DFT results

Compound	Symmetry	Case	expt.	Theory	Remark	Result
rock-salt MgSe	Fm-3m	-2.25% uniaxial strain along [111]	-	PBEsol+D3	-	energy relative to the unstrained cell 3.644 meV/atom; uniaxial stress, positive in tension -2.484 GPa
V2Al	#63	+3% biaxial strain in the (010) plane	-	HISS	-	density of states within about 0.2 eV of the Fermi level 0.559 states/eV per atom; energy relative to the unstrained cell 15.85 meV/atom; mean in-plane stress, positive in tension 5.651 GPa
Zn4GaGe	#47	-	-	GGA-PBEsol	without LO-TO splitting	highest zone-center phonon frequency 167 cm⁻¹
AuIrS2	R-3m	+2% uniaxial strain along [0001]	-	PET-OMAD-S+D3(BJ) (machine-learned potential)	-	volume 18.3 Å³ per atom
Ga2In2AlN5	#166	-	-	LDA	-	mean electron effective mass 0.25 electron masses
LiFeF4	#65	+0.8% uniaxial strain along [100]	-	HSE06	-	volume 11.1 Å³ per atom
SrHOI	#186	-	-	SevenNet-0 (machine-learned potential)	-	lowest optical phonon at the zone centre (negative if imaginary) 28.00 cm⁻¹
marcasite-type osmium diantimonide	-	-	volume 21.24 Å³/atom (298 K, diffraction)	LAK	-	volume 22.5 Å³ per atom
chalcopyrite cadmium germanium diphosphide	#122	-1% biaxial strain in the (001) plane	unstrained CdGeP2 (I-42d): band gap 1.8 eV	revTPSS	-	calculated band gap 1.07 eV
GaAl2As2Sb	#6	-	-	MACE-MPA-0 (machine-learned potential)	-	formation energy -0.34 eV per atom
PbSn4SeTe4	#107	+3% biaxial strain in the (100) plane	-	GGA-PBEsol	-	volume 31.9 Å³ per atom
MnCuZn6	#123	+1% biaxial strain in the (001) plane	-	r²SCAN+rVV10	-	density of states within about 0.2 eV of the Fermi level 0.265 states/eV per atom; spin polarisation near the Fermi level -27.49 %; largest spin moment on one atom 3.623 μB; mean in-plane stress, positive in tension 0.911 GPa